Simulation summary

With DFT (r2SCAN), we obtain for sodium lithium technetium oxide (NaLi₂TcO₄) (I-42m) an EFG Vzz (O) of 6.67 ×10²¹ V/m², an O quadrupolar asymmetry parameter ηQ of 0.08, a magnitude of the O quadrupole coupling constant of 4.13 MHz and a frequency of the uppermost O NQR line of 1.24 MHz.
With r2SCAN+U, we obtain for Sr2TaWO6 (Fm-3m) a volumetric mass density of 7.95 g/cm³.
With r2SCAN+U, we obtain for cesium nickel fluoride (Cs₂NiF₅) (P4/mmm) a Pugh's ratio B/G of 1.73, a longitudinal sound velocity of 3.34 km/s, a transverse sound velocity of 1.90 km/s, a Debye-averaged speed of sound of 2.12 km/s, a Debye temperature θD of 229 K and a κph,min of 0.52 W/m·K.
With DFT (r2SCAN), we obtain for CrV3Se6 (P-1) a shear modulus of elasticity of 36.4 GPa, a Young's modulus of elasticity of 91.3 GPa, a Poisson's ratio of 0.25, a volumetric mass density of 5.51 g/cm³, an inverse volume compressibility of 60.7 GPa and a universal anisotropic index of 0.23.
Calculations on scandium manganese nickel germanide (ScMnNiGe₂) (I-4m2) with DFT (r2SCAN) yield an E_form of -0.52 eV atom⁻¹.
With DFT (r2SCAN), we obtain for RhIr₃ intermetallic (Cmmm) a (ρλ)_max (worst transport axis) of 4.07 ×10⁻¹⁶ Ω m².
With DFT (r2SCAN), we obtain for Ti₃CoPt intermetallic (P2₁/m) a Fermi-level DOS projected onto Ti 3d orbitals (per eV per Ti atom) of 0.73, a Fermi-level DOS projected onto Co 3d orbitals (per eV per Co atom) of 0.40 and a Fermi-level DOS projected onto Pt 5d orbitals (per eV per Pt atom) of 0.16.
Calculations on Sc₂Rh₂Ga₃ intermetallic (C2/m) with DFT (r2SCAN) yield an interband imaginary permittivity ε″ at 3 eV of 14 and an interband imaginary permittivity ε″ at 5 eV of 9.2.
With DFT (r2SCAN), we obtain for CsCd₁₃ intermetallic (Fm-3c) an E_form of -0.09 eV atom⁻¹.
With DFT (r2SCAN), we obtain for sodium beryllium tin arsenide (Na₂BeSnAs₂) (P3m1) a basal-plane hole effective mass of 0.32 m_0.
Calculations on CoPaON (P4/mmm) with DFT (r2SCAN) yield a Co-projected spin moment magnitude from a calculation with spin-orbit coupling of 1.85 Bohr magnetons and a total spin moment (SOC included) of 0.17 μB per formula unit.
Calculations on Ba2LuUO6 (I4/m) with r2SCAN+U shifted to the HSE06 gap yield a refractive index n (λ → ∞) of 2.00, an ε_inf of 4.02, an optical constant n at 589 nm of 2.04, a Δn(λ → ∞) of 0.020, a Δn at 589 nm of 0.021 and an Abbe number (νd) of 37.
Calculations on C₇H₆BrN₃O (P-1) with r2SCAN+rVV10 yield an average volume per atom of 10.4 Å³/atom. As measured, it has a volume of 11.09 Å³/atom (293 K, diffraction).
Calculations on scandium chromium iron carbide (Sc₂Cr₄Fe₃C₃) (C2/c) with DFT (r2SCAN) yield a plasma frequency ωp of 1.22 eV, a root mean square (RMS) electron velocity on the Fermi surface of 1.04 ×10⁵ m/s, a ρ0λ product of 37.5 ×10⁻¹⁶ Ω m², a lowest plasma frequency ωp of 0.77 eV, a ħω_p (max) of 1.48 eV and a product of bulk resistivity and mean free path (ρ0λ) along the optimal axis of 27.8 ×10⁻¹⁶ Ω m².
With DFT (r2SCAN), we obtain for Ca3Ag2Al4 (C2/m) an average Bader charge of Ca of 1.35 e, an average Bader charge of Ag of -1.40 e and an average Bader charge of Al of -0.31 e.
With r2SCAN+rVV10, we obtain for rubidium sodium lead iodide (RbNaPb₂I₆) (R3) a computed band-gap energy of 2.46 eV.